Calculated properties

compound; measured; theory; result
α-O₄Sr₂V; -; r²SCAN+U; "site magnetic moment (max.) 0.77 Bohr magnetons; μ_0M_s 0.00 T; ferromagnetic stabilization energy relative to the lowest competing magnetic order -11 meV per magnetic atom"
monoclinic MgO₄W; volume 10.98 Å³/atom (diffraction); HSE06; V/N 10.9 Å3/atom